Calculated properties

Q: What does vdW-DF2 give for the (11-20) surface of Y4InSnC2 [P-6m2] (5.4 Å thick film)?
A: The calculated E_g is 0.00 eV.

Task: estimate the HLE16 result for FeNbO4 [C2/m] (remark: not the ground state).
Answer: calculated largest gap near E_F 1.204 eV and calculated highest occupied to lowest unoccupied eigenvalue gap 1.204 eV
In the lab, FeNbO4 (alloy, Pbcn) shows a band gap of 2.08 eV (photoelectrochemical spectral response).

Q: What does DFT (r2SCAN) give for YZrSb [I4/mmm]?
A: The electronic density of states near the Fermi level (within about 0.4 eV) is 0.893 states/eV per atom.

Q: What does BEEF-vdW give for the (10-10) surface of Ti3Co2Cu [P-3m1] (7.2 Å thick film)?
A: The net magnetic moment μ is 0.00 μB/atom.

Q: What does DFT (r2SCAN) give for iodine replacing tellurium in Pt3Bi4Te2 [P31m] (1-in-6 replacement)?
A: The energy of substitution is 0.27 eV.

Task: estimate the HSE12 result for the (11-20) surface of CsLiTlBi [R3m] (7.3 Å thick film).
Answer: electron affinity (EA) 2.43 eV

Task: estimate the DD-r²SCANH result for the neutral gold vacancy in Fr4AuBr3 [Cmmm] (32-atom supercell).
Answer: calculated largest gap near E_F 3.170 eV, calculated highest occupied to lowest unoccupied eigenvalue gap 1.715 eV, M_tot per cell 1 μB and max. atomic spin moment m_s 0.022 μB

Q: What does DFT (r2SCAN) give for the (100) surface of VRh2Ga [I4/mmm] (5.9 Å thick film)?
A: The average distance from each atom to its closest neighbor is 2.556 Å, the distance between the top and bottom atomic planes of the slab is 4.388 Å and the shortest interatomic distance d_min is 2.505 Å.

Q: What does DFT-PBEsol give for Pd3Ni3GeSi2 [P-62m]?
A: The average volume per atom is 12.6 Å³ per atom.

Task: estimate the DFT-PBEsol result for ZrTi2N3 [P-3m1].
Answer: unit cell dimension a 3.060 Å and c 14.99 Å

Task: estimate the hybrid DFT (HSE06) result for the neutral beryllium vacancy (site 2 of 3) in Be12Pd [I4/mmm] (52-atom cell, Be-rich growth conditions) (remark: doubtful: it includes the strain energy of another functional's geometry).
Answer: ΔE_f 0.35 eV

Q: What does DFT (r2SCAN) give for the (001) surface of Mn2Zn5 [C2/c] (10.2 Å thick film) (remark: not the ground state)?
A: The electronic density of states near the Fermi level (within about 0.2 eV) is 0.446 states/eV per atom, the electron spin polarization in an energy window around E_F is -33.90 % and the max. atomic spin moment m_s is 4.305 μB.

Task: estimate the DFT (r2SCAN) result for cadmium replacing antimony (site 3 of 3) in Mo2Sb3 [C2/m] (1-in-18 replacement).
Answer: energy of substitution 0.88 eV

Task: estimate the DFT (r2SCAN) result for platinum replacing nickel (next to 4 Al, 4 Ni, 2 Ru and 4 Ti) in Ti2Ru3Ni2Al3 [P4mm] (1-in-8 replacement).
Answer: electronic density of states near the Fermi level (within about 0.4 eV) 0.349 states/eV per atom

Q: What does mBEEF give for the (11-20) surface of ordered Mg0.5Cd0.5S0.5Se0.5 [P3m1] (10.4 Å thick film)?
A: The valence band maximum below the vacuum level is 6.63 eV.

Task: estimate the DFT (r2SCAN) result for phosphorus replacing nitrogen (site 1 of 3) in Al5BN3As3 [P3m1] (1-in-12 replacement).
Answer: energy of substitution 1.11 eV

Q: What does r²SCAN+SOC give for a neutral silicon antisite on the zinc site in BaZn2GeSi [I4mm] (25-atom supercell)?
A: The electronic density of states near the Fermi level (within about 0.4 eV) is 0.261 states/eV per atom.

Task: estimate the DFT-PBEsol result for thallium replacing tin (site 2 of 5) in Sn5Ge7 [Cm] (1-in-10 replacement).
Answer: electronic density of states near the Fermi level (within about 0.4 eV) 0.160 states/eV per atom

Q: What does DFT-PBEsol give for the (010) surface of La2NiAu2 [C2/m] (6.0 Å thick film)?
A: The work function is 3.32 eV.

Task: estimate the hybrid DFT (HSE06) result for the (110) surface of Ca3Mg4Sc [P4/mmm] (13.4 Å thick film).
Answer: calculated E_g 0.00 eV

Q: What does DFT (LDA) give for the (001) surface of NiSeS [P213] (14.2 Å thick film) (remark: doubtful: it includes the strain energy of another functional's geometry)?
A: The surface energy σ is 0.68 J/m².

Q: What does N12 give for the (001) surface of Co2Pt [I41/amd] (16.4 Å thick film)?
A: The electronic density of states near the Fermi level (within about 0.2 eV) is 1.303 states/eV per atom and the max. atomic spin moment m_s is 1.821 μB.

Q: What does SevenNet-0 (machine-learned potential) give for a neutral zinc antisite on the silver site (site 2 of 4) in Ag9Zn2Al [P4/mmm] (24-atom cell, chemical potentials of the pure elements)?
A: The ΔE_f is -0.09 eV.

Q: What does DFT-PBEsol give for Sc4PS4 [I4/m]?
A: The bulk modulus is 81 GPa.